WCoPt2 (#63) by optPBE-vdW => theoretical energy band gap 0.0 eV
HfRhCuZn (#216) by hybrid DFT (HSE06) (remark: doubtful: it includes the strain energy of another functional's geometry) => formation energy per atom -0.5 eV per atom
Ga6AlBP4Sb4 (#8) by PET-OMAD-S (machine-learned potential) => speed of sound (longitudinal, polycrystalline) 4.790 km s⁻¹, S-wave velocity of the polycrystalline material 2.681 km s⁻¹, Debye temperature derived from elastic moduli 313.6 K
Cs2Cd2OSe2 (C2/m) by hybrid DFT (HSE06) => theoretical max. energy gap near EF 2.538 eV, theoretical HOMO-LUMO gap 2.538 eV
Hf4RhPd3 (#6), substitutional Co on the Pd site (site 2 of 3), on 1 of 12 sublattice sites by DFT (PBEsol) => substitutional energy 0.6 eV
K2PtCl6-type rubidium hafnium chloride, neutral Hf self-interstitial, simulation box of 36 atoms by hybrid DFT (HSE06) (remark: doubtful: the moment doesn't fit the electron count, so bands are partly filled on this k-mesh) => theoretical max. energy gap near EF 4.325 eV, theoretical HOMO-LUMO gap 0.000 eV, net spin magnetic moment per cell 2.5 Bohr magnetons, highest spin magnetic moment among all atomic sites 0.994 Bohr magnetons
KCrOsO6 (#149) by DFT (PBEsol) (remark: not the ground state; doubtful) => formation energy per atom -1.5 eV per atom
SrCa2TeO6 (#148), neutral Sr-on-Ca antisite, supercell size: 40 atoms, reference: pure elements by r2SCAN+D3(BJ) => defect formation energy 0.0 eV
(110) Sc2GaTe surface (#63), 8.0 Å slab by MS0 => work function φ 3.1 eV
Cu2CdSiS2Te2 (#42) by hybrid DFT (HSE06) => theoretical max. energy gap near EF 1.188 eV, theoretical HOMO-LUMO gap 1.188 eV
ScGeSbTe4 (#8), neutral Cu in an interstitial position, simulation box of 42 atoms by DFT (r2SCAN) => maximum change in position of a host atom 0.503 Å
Sr2Ir4SnSb3 (#21), substitutional Cd on the Sb site (5-fold site), on 1 of 9 sublattice sites by DFT (PBEsol) => mean density of states in a window of roughly ±0.4 eV centred on EF 0.522 states/eV per atom
V6IrAl (#200), neutral vacancy on the vanadium sublattice, simulation box of 32 atoms by rev-vdW-DF2 => mean density of states in a window of roughly ±0.4 eV centred on EF 0.992 states/eV per atom
(100) Pd2AuAg2In2 surface (#12), 9.1 Å slab by DFT (r2SCAN) => ⟨dNN⟩ 2.751 Å, separation of the film's two opposite outermost atomic planes 8.331 Å, smallest interatomic separation 2.666 Å
Hf2ZrS4Se2 (P3m1), neutral S interstitial, 36-atom cell by SCAN+rVV10 => theoretical max. energy gap near EF 0.863 eV, theoretical HOMO-LUMO gap 0.863 eV
beta′-MoO3 (P21/c), Zn substituting for Mo (site 2 of 2), 1 in 8 by AM05 => net spin magnetic moment per cell 4 Bohr magnetons, highest spin magnetic moment among all atomic sites 1.384 Bohr magnetons
Ba2CdAs2 (#72) by hybrid DFT (HSE06) => lattice parameter a 7.210 Å, lattice constant b 13.51 Å, c 6.729 Å, density 5.441 g/cm^3, ⟨dNN⟩ 2.999 Å, average nearest-neighbor distance around As (CN = 2) 2.763 Å
Zr2S3 (#148), neutral vacancy on the Zr sublattice (site 1 of 3), simulation box of 40 atoms by DFT (r2SCAN) => mean density of states in a window of roughly ±0.4 eV centred on EF 0.403 states/eV per atom
zirconium ruthenium phosphide (#157), substitutional As on the P site (next to 3 Ru and 6 Zr), on 1 of 9 sublattice sites by LAK (remark: doubtful: the average over energy may be far from the value at the Fermi level itself, and can even change the other way) => mean density of states in a window of roughly ±0.4 eV centred on EF 0.467 states/eV per atom
(100) K2HOBr surface (#11), 12.6 Å slab by DFT (r2SCAN) => separation of the film's two opposite outermost atomic planes 10.26 Å, smallest interatomic separation 0.969 Å
Sc6Al2O (#225) by hybrid DFT (HSE06) => maximum phonon frequency at Γ (simulation cell) 425.9 cm^-1, polycrystalline Poisson's ratio ν (Hill average) 0.244, speed of sound (longitudinal, polycrystalline) 6.837 km s⁻¹, S-wave velocity of the polycrystalline material 3.976 km s⁻¹, Debye temperature derived from elastic moduli 490.8 K
Ti2NbMn3 (#123), neutral Nb-on-Mn antisite (next to 8 Ti), simulation box of 24 atoms by DFT (PBEsol) => mean density of states in a window of roughly ±0.4 eV centred on EF 0.949 states/eV per atom, net spin magnetic moment per cell 0.000 Bohr magnetons, highest spin magnetic moment among all atomic sites 0.000 Bohr magnetons
(001) ScZrZn3 surface (#63), 8.5 Å slab by DFT (r2SCAN) => mean density of states in a window of roughly ±0.2 eV centred on EF 1.271 states/eV per atom
digallium pentatelluride (#87) by r2SCANh => theoretical max. energy gap near EF 1.745 eV, theoretical HOMO-LUMO gap 1.745 eV; vs lab value: Ga2Te5 (I4/m): smallest direct gap = 1.36 eV (film, optical absorption corrected for scattering)